{"formula": "WAsSe", "sg": "Amm2", "xc": "DFT (r2SCAN)", "volume [Å³ per atom]": 20.3}
{"formula": "Li2MgSi", "sg": "R-3m", "xc": "DFT (r2SCAN)", "volume [Å³ per atom]": 16.1}
{"formula": "PtCuBe2", "sg": "P4/mmm", "xc": "r²SCAN+rVV10", "volume [Å³ per atom]": 10.5}
{"formula": "lithium tetraborate", "sg": "I4_1cd", "xc": "DFT (r2SCAN)", "volume [Å³ per atom]": 9.0, "expt.": "volume 8.85 Å³/atom (diffraction)"}
{"formula": "NaVMoO6", "sg": "P2_1/m", "xc": "DFT (r2SCAN)", "volume [Å³ per atom]": 13.0}
{"formula": "NaYPd2Sb2", "sg": "P6_3/mmc", "xc": "DFT-PBEsol", "volume [Å³ per atom]": 20.6}
{"formula": "La5DyAl2", "sg": "Pmmn", "xc": "DFT (r2SCAN)", "volume [Å³ per atom]": 30.2}
{"formula": "CuBe2InTe4", "sg": "I-4", "xc": "DFT (r2SCAN)", "volume [Å³ per atom]": 26.2}
{"formula": "La2HgO2S2", "sg": "P4_2/nmc", "xc": "hybrid DFT (HSE06)", "volume [Å³ per atom]": 20.7}
{"formula": "Cs2Zn3GaSb4", "sg": "C222", "xc": "r²SCAN+rVV10", "volume [Å³ per atom]": 30.2}
{"formula": "NaIOF2", "sg": "Cmcm", "xc": "DFT (r2SCAN)", "volume [Å³ per atom]": 17.6}
{"formula": "Na2W2O7", "sg": "Cmce", "xc": "DFT (r2SCAN)", "volume [Å³ per atom]": 14.3, "expt.": "volume 14.36 Å³/atom (diffraction)"}
{"formula": "Hg2P3Cl", "sg": "C2/c", "xc": "hybrid DFT (HSE06)", "volume [Å³ per atom]": 22.4}
{"formula": "NaPtB", "sg": "Pbam", "xc": "DFT-PBEsol", "volume [Å³ per atom]": 15.2}
{"formula": "LiSnF3", "sg": "R3m", "xc": "DFT (r2SCAN)", "volume [Å³ per atom]": 13.4}
{"formula": "La2Zn17", "sg": "R-3m", "xc": "DFT (r2SCAN)", "volume [Å³ per atom]": 16.3, "expt.": "volume 16.89 Å³/atom (diffraction)"}